ordered Ga0.5Al1.5O3 in Cm, monoclinic by HSE06@PBE => calculated band-gap energy 5.37 eV; vs experimental value: Ga0.5Al1.5O3 (alloy, R-3c): band gap 7.88 eV (film, XPS energy-loss onset)